Computed values

S2SnZn (P6_3mc, hexagonal), lattice parameters set to SnZnSe2 values by evGW0@r2SCAN => computed VBM–CBM gap 1.8 eV
beta-As2Te3, +1.5% isotropic strain within the (0001) plane by rev-vdW-DF2 => computed VBM–CBM gap 0.0 eV; vs observed: unstrained As2Te3 (monoclinic, C2/m): band gap 1.0 eV (0 K)
Br2Sn (Pnma, orthorhombic), -3% [001] uniaxial strain by DD-r2SCANH => computed VBM–CBM gap 3.6 eV; vs observed: unstrained Br2Sn (Pnma): band gap 3.4 eV (powder, 300 K, diffuse reflectance)
Ta5Nb4 (Fmmm) by HSE06 hybrid DFT => computed VBM–CBM gap 0.0 eV
BaSrZrS4 (P21/m), on the lattice of BaSrTiS4 by HSE06 hybrid DFT => computed VBM–CBM gap 3.2 eV
gamma-SeO2 (Pmc21), +3.6% shear strain between [001] and [100] by r2SCAN+D3(BJ) => computed VBM–CBM gap 4.0 eV
CuNi3Au3In3 (P3m1) by DFT-LDA => computed VBM–CBM gap 0.0 eV
Cr2HfN2V (Amm2, orthorhombic) by v2-sregTM => computed VBM–CBM gap 0.0 eV
F6MoNa2 (P-31m, trigonal), +1.5% isotropic strain within the (10-10) plane by HSE06 hybrid DFT => computed VBM–CBM gap 2.3 eV
AgBa2Pt3Sn4 (P-4m2, tetragonal) by r2SCAN+D3(BJ)+SOC => computed VBM–CBM gap 0.0 eV
C2H8MgN2O4Te2 (P2_1/c, monoclinic), P = 8 GPa by HSE06 hybrid DFT => computed VBM–CBM gap 3.0 eV
Cu3AgCd2Si2S4Te4 (C2) by TASK => computed VBM–CBM gap 1.2 eV